formula & symmetry & system & lab value & theory & volume [Å³/atom] \\
\hline
Hg$_{2}$Mg$_{2}$Se$_{3}$Te & P3m1, trigonal & +2% biaxial strain in the (0001) plane & - & LDA & 29.3 \\
alpha-PbO2-type GeO2 & Pbcn & - & GeO2 (P42/mnm): volume 9.26 Å³/atom (diffraction) & r2SCAN & 9.1 \\
WTaN$_{2}$ & Cmc2$_{1}$, orthorhombic & - & - & AM05 & 10.3 \\
double perovskite strontium aluminum tantalate & Fm$\bar{3}$m, cubic & +2.4% uniaxial strain along [001] & - & ωB97X & 12.1 \\
PtLaGe$_{2}$Si & I4mm, tetragonal & - & - & optB88-vdW & 20.2 \\
Cd$_{2}$MgS$_{3}$ & P$\bar{3}$m1, trigonal & - & - & r²SCAN+D3(BJ)-ATM & 19.2 \\
SiP & P-3m1 & -2% biaxial strain in the (0001) plane & unstrained SiP (Cmc21): volume 20.64 Å³/atom (293 K, diffraction) & PET-OMat-S+D3(BJ) (machine-learned potential) & 18.8 \\
HgSr$_{2}$Ge & Fm$\bar{3}$m, cubic & - & - & PBEsol & 28.5 \\
Al$_{2}$Ti$_{5}$ & C2/m, monoclinic & at 6 GPa & - & r2SCAN & 15.8 \\
ZnHgCd$_{2}$Se$_{3}$S & Pmm2, orthorhombic & +2.4% biaxial strain in the (001) plane & - & LDA & 25.4 \\
PbGe2Si5 & P3m1 & - & - & MS1 & 22.7 \\
AgAl$_{2}$Sc$_{3}$Se$_{8}$ & R3m, rhombohedral & - & - & HSE06 & 23.9 \\
PbSnBaO$_{3}$ & Cc, monoclinic & - & - & r2SCAN & 21.6 \\
Nb$_{2}$TiC$_{2}$ & R$\bar{3}$m, rhombohedral & - & - & PBEsol & 12.3 \\
CaBi2S3O & Cm & - & - & r2SCAN & 25.0 \\
Al$_{6}$TeO$_{12}$ & R$\bar{3}$, rhombohedral & - & - & PBEsol & 9.1 \\